Simulation summary

Li2CuSn (space group F-43m) | r2SCAN | volume: 15.3 Å³/atom; vs experiment: volume = 15.49 Å³/atom (diffraction)
Ca1 O10 V4 (space group P-1, No. 2) | r²SCAN+U | volume: 13.4 Å³/atom
As4 Ge1 Te7 (space group P-3m1, No. 164) | vdW-DF-cx | volume: 27.0 Å³/atom
Au1 Ca1 Ga1 (space group Pnma, No. 62) | r2SCAN | volume: 21.2 Å³/atom; vs experiment: volume = 21.31 Å³/atom (diffraction)
Ge1 Zr3 (space group P42/n, No. 86) | r2SCAN | volume: 21.1 Å³/atom
Y4BiTe3 (space group Pm-3m) | r²SCAN+rVV10 | volume: 29.4 Å³/atom
La4Cu2O (space group I4/mmm) | r2SCAN | volume: 25.6 Å³/atom
chalcopyrite ZnGeSb2 | r²SCAN+rVV10 | volume: 28.1 Å³/atom
O6 Ra3 W1 (space group Fm-3m, No. 225) | r2SCAN | volume: 18.4 Å³/atom
F6 Mn1 Sn1 (space group R-3, No. 148) | r2SCAN | volume: 14.4 Å³/atom; vs experiment: volume = 14.93 Å³/atom (diffraction)
ordered Sr0.5Ca0.5P (space group P-62m, No. 189) | r2SCAN | volume: 26.3 Å³/atom
C1 Cr2 Pr1 Si2 (space group P4/mmm, No. 123) | r2SCAN | volume: 14.7 Å³/atom